DFT results

| Crystal | Symmetry | Case | Method | Remark | Result | measured |
|---|---|---|---|---|---|---|
| Br$_{2}$CY$_{2}$ | R$\bar{3}$m | - | rVV10 | without LO-TO splitting | highest zone-center phonon 488 cm-1 | - |
| AlGaP$_{2}$ | P$\bar{4}$m2 | at 6 GPa | r2SCAN | - | volume 19.2 Å³/atom | - |
| GeSiC2 | R3m | +1.2% shear strain between [1-100] and [0001] | HSE06 | - | calculated smallest direct gap 2.803 eV | - |
| Al$_{2}$FePt | P4/mmm | - | MACE-MPA-0 (machine-learned potential) | - | formation energy -0.71 eV/atom | - |
| AlGa$_{2}$N$_{2}$P | Imm2 | biaxially strained by +1.5% in the (100) plane, cell otherwise fixed | r²SCAN+D4 | - | energy relative to the unstrained cell 7.011 meV/atom; mean in-plane stress, positive in tension 5.479 GPa | - |
| IrNi$_{2}$PtSi$_{2}$ | P3m1 | - | PBEsol | - | bulk modulus 186 GPa | - |
| As$_{9}$Ba$_{4}$P$_{3}$ | P1 | - | PET-MAD-S 1.6 (machine-learned potential) | - | formation energy -0.76 eV/atom | - |
| Br$_{6}$K$_{3}$Lu | R3 | - | r2SCAN | without LO-TO splitting | highest zone-center phonon 167 cm-1 | - |
| S$_{6}$SnZr$_{2}$ | C2/m | - | rVV10 | - | hole mass (harmonic mean over directions) 0.659 m_e | - |
| MgSbSe2I | C2/m | -1.6% uniaxial strain along [100] | HSE06 | - | calculated band gap 1.88 eV | - |
| 1T-tantalum diselenide | P$\bar{3}$m1 | - | LDA | - | volume 20.5 Å³/atom | TaSe2 (P63/mmc): volume 21.75 Å³/atom (diffraction) |
| BaLu$_{4}$O$_{8}$Pb | Amm2 | under biaxial strain of +3% in the (001) plane | DD-PBE0+SOC | - | calculated band gap 4.42 eV | - |
| Fr2K3Cl5 | C2/m | - | r2SCAN | - | electron effective mass 0.42 m_e | - |
| Au$_{2}$CTi$_{2}$ | R$\bar{3}$m | - | r2SCAN | - | formation energy -0.65 eV/atom | - |
| Pb2CdSn2S5 | R-3m | +1.5% biaxial strain in the (0001) plane | r²SCANh | - | calculated band gap 0.79 eV | - |
| zinc silicate-II | - | at 3 GPa | r2SCAN | - | lattice constant a 6.965 Å; lattice constant c 6.404 Å; density 4.764 g/cm³; mean distance to the nearest neighbour 1.723 Å; shortest distance from Si to its first shell of neighbours 1.632 Å; longest distance from Si to its first shell of neighbours 1.632 Å | Zn2SiO4 (I-42d) at ambient pressure: a = 7.007, c = 6.464 Å (diffraction structure refinement); Zn2SiO4 (willemite, R-3) at ambient pressure: density 4.04 g/cm³ (specific gravity of natural mineral) |
| Mo$_{2}$W | Fd$\bar{3}$m | in the WCr$_{2}$ lattice | PBEsol | - | density of states within about 0.2 eV of the Fermi level 0.938 states/eV per atom | - |
| omega-titanium | - | - | LDA | - | density of states within about 0.2 eV of the Fermi level 1.051 states/eV per atom; mean Fermi velocity 2.223 10⁵ m/s | - |
| CuPt$_{4}$ | I4/m | - | EAM (force field) | - | elastic constant C44 97.83 GPa; Poisson's ratio (Hill average) 0.376; longitudinal speed of sound in a polycrystal 4.327 km/s; transverse speed of sound in a polycrystal 1.929 km/s; elastic Debye temperature 267.9 K | - |
| CdMgSTe | Pmm2 | under biaxial strain of -1.5% in the (100) plane | LDA | - | volume 27.6 Å³/atom | - |
| Ga$_{2}$InN$_{6}$Sc$_{2}$Y | Cm | in the YInSc$_{2}$Al$_{2}$N$_{6}$ lattice | PBEsol | without LO-TO splitting | highest zone-center phonon 657 cm-1 | - |
| BaSrCd2Zn2 | P-3m1 | - | PBEsol | - | volume 27.9 Å³/atom | - |
| PdSnZr | P6$_{3}$mc | - | PBEsol | - | density of states within about 0.2 eV of the Fermi level 0.286 states/eV per atom; energy relative to the F-43m structure 46.55 meV/atom | - |
| BiCa$_{4}$ITe$_{2}$ | I4/mmm | - | PBEsol | doubtful | mean electronic relative permittivity 7.991; long-wavelength refractive index (mean over directions) 2.827 | - |